Calculated properties

We ran r²SCAN on a two-dimensional structure of orthorhombic MoSeTe [Pmn21] (1-layer-thick film) (remark: doubtful: it includes the strain energy of another functional's geometry) and found that its formation energy is -0.42 eV/atom.
When rhombohedral ordered Cd0.5Zn0.5Te0.75Se0.25 [R3m] is calculated with LDA, the formation energy is -0.36 eV/atom.
We ran PBE on trigonal Ta2HfSi9C12 [P31m] and found that its formation energy is -0.09 eV/atom.
We ran LDA on monoclinic ordered Al0.25In0.125Ga0.625As [Cm] and found that its formation energy is -0.35 eV/atom.
We ran PBE on a two-dimensional structure of skippenite (Bi2Se2Te) [R-3m] (1-layer-thick film) (remark: doubtful: it includes the strain energy of another functional's geometry) and found that its formation energy is -0.30 eV/atom.
We ran rSCAN on monoclinic Ag4Na2S3 [C2/m] (remark: doubtful: it includes the strain energy of another functional's geometry) and found that its formation energy is -0.52 eV/atom.
When Al2In2AsSb3 [Amm2] is calculated with PBEsol, the formation energy is -0.12 eV/atom.
We ran PBE on hexagonal PdTiGe [P-62m] and found that its formation energy is -0.68 eV/atom.
We ran r²SCAN on isoferroplatinum (FePt3) (remark: not the ground state; doubtful: it includes the strain energy of another functional's geometry) and found that its formation energy is -0.28 eV/atom. As measured, it has a formation enthalpy of -82.78 kJ/mol (high-temperature direct synthesis calorimetry).
When orthorhombic Nb2TaN5 [Cmc21] is calculated with PBE (remark: doubtful: it includes the strain energy of another functional's geometry), the formation energy is -0.92 eV/atom.
When hexagonal AlMnVC [P-6m2] is calculated with rSCAN (remark: doubtful: it includes the strain energy of another functional's geometry), the formation energy is -0.40 eV/atom.
When CSi3 [P3m1] is calculated with PBEsol, the formation energy is 0.28 eV/atom.
When YPb3 [Pm-3m] is calculated with r²SCAN, the formation energy is -0.39 eV/atom. As measured, it has a formation enthalpy of -112.1 kJ/mol (direct isoperibol calorimetry).
When a two-dimensional structure of trigonal ordered InTe0.5Se0.5 [P3m1] (1-layer-thick film) is calculated with r²SCAN+D3(BJ), the formation energy is -0.48 eV/atom.
We ran PBEsol on Ca2Si [Fm-3m] (remark: doubtful: it includes the strain energy of another functional's geometry) and found that its formation energy is -0.45 eV/atom. In experiments on Ca2Si (Pnma), the formation enthalpy is -168 kJ/mol (powder, 298 K, Knudsen effusion mass spectrometry and microbalance).
When Ca3Hg3AsP2 [P-6] is calculated with PBEsol, the formation energy is -0.63 eV/atom.
When a sheet of Sn2Pt2S3Se5 is calculated with MS2 (remark: doubtful: it includes the strain energy of another functional's geometry), the formation energy is -0.42 eV/atom.
When a sheet of Sn2ScBiSb2Te8 is calculated with r²SCAN (remark: doubtful: it includes the strain energy of another functional's geometry), the formation energy is -0.40 eV/atom.
We ran WC on hexagonal InC [P63/mmc] and found that its formation energy is 1.38 eV/atom.
When B31 NiSi is calculated with PBEsol, the formation energy is -0.59 eV/atom. In the lab, it shows a formation enthalpy of -20.6 kcal/mol, or -0.447 eV/atom (298 K).
We ran LAK on rhombohedral Fe3Y [R-3m] (remark: doubtful: it includes the strain energy of another functional's geometry) and found that its formation energy is 0.12 eV/atom.
When rhombohedral Al4RhCo [R-3m] is calculated with PET-OMat-S (machine-learned potential), the formation energy is -0.49 eV/atom.
We ran PET-OMat-S (machine-learned potential) on orthorhombic Al2Ga2PN3 [Fmm2] and found that its formation energy is -0.69 eV/atom.
When Hf3WAl2C2 [P3m1] is calculated with r²SCAN, the formation energy is -0.63 eV/atom.
When monoclinic MgCaO4 [P21/c] is calculated with MACE-MPA-0 (machine-learned potential), the formation energy is -1.96 eV/atom.
When monoclinic ordered Ta0.5Nb0.5As0.5P0.5 [Pc] is calculated with SevenNet-l3i5 (machine-learned potential), the formation energy is -0.79 eV/atom.
We ran SevenNet-l3i5 (machine-learned potential) on Ga5P4As [Cm] and found that its formation energy is -0.40 eV/atom.
When rhombohedral ordered RuGe0.25Si0.75 [R3] is calculated with vdW-DF-cx (remark: doubtful: it includes the strain energy of another functional's geometry), the formation energy is -0.53 eV/atom.
We ran PBEsol on SiGe7 [P-43m] and found that its formation energy is 0.01 eV/atom.
When orthorhombic Sn2InPt3Lu3 [Amm2] is calculated with PET-OMAD-S (machine-learned potential), the formation energy is -1.04 eV/atom.
When Hg2SSe [P3m1] is calculated with PBEsol+D3, the formation energy is -0.25 eV/atom.
We ran PBE+D3(BJ) on triclinic SnSiGeO6 [P1] (remark: doubtful: it includes the strain energy of another functional's geometry) and found that its formation energy is -1.93 eV/atom.